DFT results

- BiGaO3 (bismuth gallium oxide) in R-3c: DFT-r2SCAN mean electron effective mass 0.43 m_e
- U2IrC2 in I4/mmm: MACE-MPA-0 (machine-learned potential) volume 15.1 Å³/atom; vs observed: volume 15.12 Å³/atom (diffraction)
- intermetallic ZnNi5 in Cmmm, -3% uniaxial strain along [100]: PET-OMat-S (machine-learned potential) volume 11.1 Å³/atom
- Fr2KGaCl6 (francium potassium gallium chloride) in Fm-3m: DFT-PBEsol volume 30.4 Å³/atom
- SmCo2P2 (samarium cobalt phosphide) in I4/mmm, +1.6% uniaxial strain along [001], other dimensions held: PBEsol+DMFT largest lasting moment of a d shell in the paramagnet 0.379 μB, largest instantaneous moment of a d shell 1.394 μB, mass enhancement of the quasiparticles 1.709
- MgZrF6 (magnesium hexafluorozirconate) in P4/mmm, +0.8% biaxial strain in the (001) plane: SevenNet-0 (machine-learned potential) volume 17.4 Å³/atom
- Ge2Ni2Pt5Si2 in P3m1: DFT-r2SCAN formation energy -0.43 eV/atom
- intermetallic TiNi7 in P-6m2: AM05 density of states within about 0.2 eV of the Fermi level 1.510 states/eV per atom, spin polarisation near the Fermi level -45.60 %, largest spin moment on one atom 0.323 μB
- Rb3K2LiP2 (rubidium potassium lithium phosphide) in R-3m: DFT-r2SCAN mean electron effective mass 0.21 m_e
- V3MoC4 in I4/mmm: revTPSS density of states within about 0.4 eV of the Fermi level 0.572 states/eV per atom
- TaNb6 in I4/mmm, +2.4% biaxial strain in the (001) plane, other dimensions held: DFT-PBEsol density of states within about 0.2 eV of the Fermi level 1.589 states/eV per atom, energy relative to the unstrained cell 23.84 meV/atom, mean in-plane stress, positive in tension 8.604 GPa
- GeMg2P4Sn in I-4: DFT-r2SCAN bulk modulus 68 GPa
- AuIn5S4Se4 in P-42m: DFT-PBEsol (remark: doubtful: the gap is so narrow that the bands may be inverted) hole mass (harmonic mean over directions) 0.286 m_e
- Co6NiGe4 in P3m1: DFT-PBEsol density of states within about 0.4 eV of the Fermi level 1.056 states/eV per atom, spin polarisation near the Fermi level -30.07 %, shear modulus (Hill average) 67.61 GPa, Young's modulus (Hill average) 181.7 GPa, elastic constant C11 319.7 GPa, elastic constant C12 199.5 GPa
- intermetallic Mn3Fe3PdNi in C2/m: MACE-MPA-0 (machine-learned potential) volume 12.8 Å³/atom
- La2CrAlO6 (lanthanum chromium aluminum oxide) in P4/mmm: DFT-HSE06 (remark: not the ground state) net magnetic moment 0.30 μB/atom